DFT results

rock-salt ThN in Fm-3m
functional: isotropic Eliashberg theory in PBEsol
superconducting temperature by isotropic Eliashberg theory: 1.1 K
measured: superconducting temperature 3.2 K

trigonal NaBaPO₄ in P-3m1, #164
functional: HSE06 hybrid DFT
volume: 15 Å³/atom

LuNiP in Pnma
functional: r2SCAN meta-GGA
bulk modulus: 145 GPa

trigonal rubidium bismuth fluoride Rb₃Bi₂F₉ in P-3m1, #164
functional: r2SCAN meta-GGA
net magnetic moment: 0.0 μB/atom

monoclinic sodium calcium copper oxide Na₂Ca₂Cu₅O₁₀ in C2/m, #12
functional: r2SCAN meta-GGA
net magnetic moment: 0.1 μB/atom

Fe2Al2Si in I4/mmm
functional: DFT (PBEsol)
volume: 12 Å³/atom

orthorhombic CrTeI in Imma, #74
functional: r2SCAN+rVV10
formation energy: -0.5 eV/atom

orthorhombic thallium(I) chloride in Cmcm, #63
functional: r2SCAN meta-GGA
net magnetic moment: 0.0 μB/atom

β-NaFeO2-type lithium thiogallate
functional: r2SCANh
volume: 20 Å³/atom
measured: volume 20.01 Å³/atom (diffraction)

cubic intermetallic NaRhHg₃ in Pm-3m, #221
functional: r2SCAN meta-GGA
formation energy: -0.1 eV/atom

monoclinic thallium radium oxide Tl₂Ra₂O₅ in Cc, #9
functional: DFT (PBE)
volume: 20 Å³/atom

AgInSnSe4 in Imma
functional: r2SCAN+rVV10
density: 6.06 g/cm³
energy above competing phases: -1 meV/atom
cohesive energy: 3.35 eV/atom

orthorhombic intermetallic LaPtSn in Cmc2₁, #36
functional: r2SCAN meta-GGA
energy above competing phases: 33 meV/atom
states at Fermi level: 0.43 per eV per atom

tetragonal thorium zirconium hydride ThZr₂H₇ in I4₁md, #109
functional: r2SCAN meta-GGA
formation energy: -0.6 eV/atom

cubic calcium titanium oxide Ca₂TiO₄ (100) surface in Fd-3m, #227, another termination
functional: r2SCAN meta-GGA
surface energy: 0.9 J/m2

tetragonal barium vanadium oxide Ba₂V₅O₉ in P4/mmm, #123
functional: DFT (PBE)
bulk modulus: 183 GPa

trigonal PtSeS in P3m1, #156
functional: r2SCAN+rVV10
density: 8.55 g/cm³
energy above competing phases: 11 meV/atom
cohesive energy: 4.37 eV/atom

triclinic K₂CdGe₅S₁₂ in P1, #1
functional: r2SCAN+rVV10
density: 3.20 g/cm³
cohesive energy: 3.69 eV/atom

zircon-type samarium arsenate, temperature: 1200
functional: PET-OMat corrected by r2SCAN, by classical dynamics at 300 K
linear thermal expansion at 300 K in dynamics under a potential corrected by DFT: 5.3 10⁻⁶/K

hexagonal intermetallic Pt₂Pb₃ in P6₃/mmc, #194
functional: r2SCAN meta-GGA
net magnetic moment: 0.0 μB/atom

tetragonal Hg₂IBr in I4mm, #107
functional: r2SCAN+D4
formation energy: -0.4 eV/atom

triclinic sodium pyrosilicate in P1, #1
functional: a learned potential, on a structure that the potential relaxed and DFT didn't
volume by a learned potential, on a structure that it relaxed and DFT didn't: 13.29 Å³ per atom
formation energy by a learned potential, on a structure that it relaxed and DFT didn't: -2.447 eV per atom
energy above rivals by a learned potential, on a structure that it relaxed and DFT didn't: 52 meV per atom
measured: Na6Si2O7 (phase not stated): formation enthalpy -3583 kJ/mol (298 K)

cubic KSrNbTcO₆ in F-43m, #216
functional: r2SCAN+rVV10
magnetisation: 0.00 T
lead of parallel spins over the best other order: -156.4 meV per magnetic atom

rhombohedral Pb₂MgTeO₆ in R3, #146
functional: r2SCAN meta-GGA
density: 8.57 g/cm³
energy above competing phases: 2 meV/atom
cohesive energy: 4.28 eV/atom